Sc2Te [I4/mmm], +1.5% biaxial strain parallel to (001)
functional: hybrid DFT (HSE06)
mean atomic volume: 22.9 Å³/atom

CoNi2Ga [P4/mmm], -1% uniaxial strain along [001]
functional: hybrid DFT (HSE06)
remark: doubtful
mean atomic volume: 11.7 Å³/atom

GaRhS [Pmn21], +1% axial strain in the [010] direction
functional: rMS-RPBEl
mean atomic volume: 16.3 Å³/atom

BaPtAuGe2 [I-4m2]
functional: DFT (r2SCAN)
mean atomic volume: 22.6 Å³/atom

delafossite PdRhO2
functional: HISS+SOC
mean atomic volume: 11.8 Å³/atom

Ca2ZnNi2 [C2/m]
functional: PET-OMat-S (machine-learned potential)
mean atomic volume: 19.2 Å³/atom

SrPtAl2Si [I4mm]
functional: DFT (PBEsol)
mean atomic volume: 19.3 Å³/atom

ordered Mo0.5W0.5Se2 [P-6m2]
functional: HSE06+D3(BJ)
mean atomic volume: 18.9 Å³/atom

SiC [P-4m2]
functional: DFT (PBEsol)
mean atomic volume: 10.5 Å³/atom
expt.: SiC (R3m): volume = 10.33 Å³/atom (diffraction)

lithium niobate-type ZnGeO3
functional: r2SCAN+D3(BJ)
mean atomic volume: 9.5 Å³/atom

Lu3LiNa2S6 [C2/m]
functional: DFT (PBEsol)
mean atomic volume: 20.4 Å³/atom

ordered Cd0.25Hg0.75Te [Amm2]
functional: r2SCANh
mean atomic volume: 36.9 Å³/atom

ordered Sn0.5Si0.5O2 [P2221]
functional: DFT (r2SCAN)
mean atomic volume: 17.7 Å³/atom

ZrAl2ZnN4 [Pm]
functional: DFT-LDA
mean atomic volume: 11.6 Å³/atom

CuCsO2 [Cmcm]
functional: DFT (PBEsol)
mean atomic volume: 21.4 Å³/atom
expt.: volume = 21.59 Å³/atom (diffraction)

AuAg3Ca4P4 [Imm2]
functional: DFT-LDA
mean atomic volume: 19.5 Å³/atom